r2SCANh run on BaPtO3 (Cmcm), on the lattice of SrPtO3 finished: calculated band gap = 2.1 eV
DFT-HSE06 run on BeCd₆S₃Te₄ (R3m, No. 160), at 2 GPa finished: calculated smallest direct gap = 0.993 eV
MS-B86bl run on Ba3ZnSe4 (R-3c), +1.6% uniaxial strain along [0001] finished: median energy of the optical transitions = 5.794 eV
HSE06+D3(BJ) run on AsBiS₃Sb₂Te₃ (Pm, No. 6) finished: calculated band gap = 0.4 eV
HSE06@PBE run on CdPbSe₂ (P3m1, No. 156) finished: calculated band gap = 1.5 eV
PET-MAD-S 1.6 (machine-learned potential) run on Ag2ZnSiS2Te2 (C2) finished: volume = 25 Å³/atom
r2SCAN+D3(BJ) run on C₄H₈N₁₀S₈ (P1̄, No. 2) finished: density = 1.857 g/cm³, mean distance to the nearest neighbour = 1.319 Å, lattice constant a = 6.385 Å, lattice constant b = 7.795 Å, lattice constant c = 9.190 Å, mean distance from the S site to its first shell of neighbours = 1.673 Å
EAM (force field) run on Ag₈Al (C2/m, No. 12) finished: lowest optical phonon at the zone centre (negative if imaginary) = 89.45 cm⁻¹
DFT-r2SCAN run on Ga7NP3As3 (R3m) finished: volume = 20 Å³/atom
SevenNet-0 (machine-learned potential) run on calcite-type BFeO₃, +1% uniaxial strain along [0001] finished: volume = 9 Å³/atom; vs observed: unstrained BFeO3 (R-3c): volume = 8.95 Å³/atom (diffraction)
DFT-PBEsol run on SnGe4Se3Te2 (I4mm), -1% biaxial strain in the (110) plane finished: energy relative to the unstrained cell = 2.301 meV/atom, mean in-plane stress, positive in tension = -1.428 GPa
DFT-r2SCAN run on CoIn3 (P42/mnm), +0.75% uniaxial strain along [110] finished: volume = 21 Å³/atom; vs observed: unstrained CoIn3 (P42/mnm): volume = 20.68 Å³/atom (diffraction)
DFT (LDA) run on V₃Zn (Pm3̄m, No. 221), spins ferromagnetic (remark: doubtful: it includes the strain energy of another functional's geometry) finished: formation energy = 0.1 eV/atom
DFT (LDA) run on Au2CoSn (P4/mmm) finished: formation energy = 0.2 eV/atom
PET-OMat-S (machine-learned potential) run on Ga₂Se₃ (P6₁, No. 169), -0.5% biaxial strain in the (10-10) plane finished: volume = 26 Å³/atom; vs observed: unstrained Ga2Se3 (Cc): volume = 24.56 Å³/atom (diffraction)
GFN1-xTB (tight binding) run on Mo₂S₈TiZr (P6̄m2, No. 187) (remark: doubtful: it relaxed to a cell whose proportions differ from the given one's by over 8%) finished: calculated band gap = 0.0 eV
SevenNet-0 (machine-learned potential) run on Cu2PbSeTe2 (Cmc21) finished: bulk modulus = 40 GPa
DFT-r2SCAN run on AgCoCu₄Sn₂ (Pmm2, No. 25), +2% biaxial strain in the (010) plane finished: density of states within about 0.2 eV of the Fermi level = 0.535 states/eV per atom, spin polarisation near the Fermi level = -51.27 %, largest spin moment on one atom = 1.539 μB, energy relative to the unstrained cell = 20.44 meV/atom, mean in-plane stress, positive in tension = 4.341 GPa
DFT-PBEsol run on W4CuAgGa2 (Pm), +1.5% biaxial strain in the (001) plane finished: volume = 16 Å³/atom
WC run on C40 Si₂Ti, at 1.5 GPa finished: density of states within about 0.2 eV of the Fermi level = 0.395 states/eV per atom
DFT-r2SCAN run on Cu₂NbSn₄Zr (Cmm2, No. 35), Cmm2 order finished: formation energy = -0.2 eV/atom
DFT-r2SCAN run on GeLi₂RaSe₄ (I4̄2m, No. 121) finished: volume = 27 Å³/atom
MACE-MPA-0 (machine-learned potential) run on Ni₃PdSc₄ (R3̄m, No. 166) finished: volume = 17 Å³/atom
SevenNet-0 (machine-learned potential) run on F₆KRh (R3̄, No. 148) finished: volume = 16 Å³/atom
DFT-r2SCAN run on AlFe₁₄Mn (Cmmm, No. 65), +1.5% uniaxial strain along [001], other dimensions held finished: net magnetic moment = 2.3 μB/atom
evGW@r2SCAN run on Ca2SnSe4 (Cmmm) finished: calculated smallest direct gap = 1.879 eV, median energy of the optical transitions = 6.747 eV
DFT-r2SCAN run on AsAuTe (C2/c, No. 15) finished: hole mass (harmonic mean over directions) = 0.237 m_e
DFT-HSE06 run on Cl₂HfSe (R3m, No. 160) finished: density = 6.756 g/cm³, mean distance to the nearest neighbour = 2.707 Å, lattice constant a = 4.520 Å, lattice constant c = 13.68 Å, mean distance from the Cl site to its 6 nearest neighbours = 2.786 Å
SCAN+rVV10 run on Cs2Lu2Bi2S (I4/mmm), +2.4% uniaxial strain along [100] finished: density of states within about 0.2 eV of the Fermi level = 0.249 states/eV per atom
PBEsol+DMFT run on B₃Cr₅ (I4/mcm, No. 140), -1.5% biaxial strain in the (001) plane finished: largest lasting moment of a d shell in the paramagnet = 0.183 μB, largest instantaneous moment of a d shell = 1.889 μB, mass enhancement of the quasiparticles = 1.235
DFT-PBEsol run on AgSe₂Y (P4̄2₁m, No. 113) (remark: doubtful) finished: static dielectric constant = 18
r2SCAN+rVV10 run on Se₁₀Sn₃W₂ (C2/m, No. 12) finished: mean distance from the W site to its 6 nearest neighbours = 2.552 Å